Calculated properties

hexagonal U2NiAgSn2 intermetallic [P-6m2]
functional: r2SCAN+SOC
net magnetic moment: 1.0 μB per atom

tetragonal cobalt nickel silicide CoNi7Si2 [I4/mmm]
functional: MS0
remark: not the ground state
net magnetic moment: 0.4 μB per atom

BaLaMn2S5 [P4/mmm], +0.75% biaxial strain in the (001) plane
functional: GGA-PBEsol
net magnetic moment: 1.0 μB per atom

KMn4As3 [P4/mmm]
functional: PBEsol+SOC
net magnetic moment: 1.8 μB per atom

cubic scandium iridium cobalt germanide ScIrCoGe [F-43m]
functional: HSE06 hybrid DFT
net magnetic moment: 0.3 μB per atom

rhombohedral Ti2CoAl2 intermetallic [R3m]
functional: r2SCAN meta-GGA
net magnetic moment: 0.1 μB per atom

cubic NbMnRuGa intermetallic [F-43m]
functional: TM
net magnetic moment: 0.2 μB per atom

Pt4Ni3Sn [I4/mmm], spins ferromagnetic
functional: optPBE-vdW
net magnetic moment: 0.2 μB per atom

FeSbO4 [I41md], spins ferromagnetic
functional: HSE06 hybrid DFT
net magnetic moment: 0.5 μB per atom

USSe [Pnma]
functional: rVV10
net magnetic moment: 0.7 μB per atom
experiment: saturation moment per atom = 0.3633 μB (2 K, SQUID magnetometry)

hexagonal cesium europium telluride CsEuTe2 [P63/mmc], [0001] axis strained uniaxially by +2.4%
functional: r2SCAN meta-GGA
net magnetic moment: 1.5 μB per atom

tetragonal sodium molybdenum oxide Na3MoO4 [I-42m]
functional: TM
net magnetic moment: 0.1 μB per atom

tetragonal CsRbIrCl4Br2 [I-4m2]
functional: MS-PBEl
net magnetic moment: 0.1 μB per atom

orthorhombic MnBAsO [Pmc21], 12 GPa
functional: PBEsol+U
net magnetic moment: 0.0 μB per atom

trigonal lanthanum cerium copper silicide LaCeCu2Si2 [P-3m1]
functional: optB86b-vdW+U
net magnetic moment: 0.1 μB per atom

cubic TiCo4Ir intermetallic [F-43m]
functional: vdW-DF-C09
net magnetic moment: 1.0 μB per atom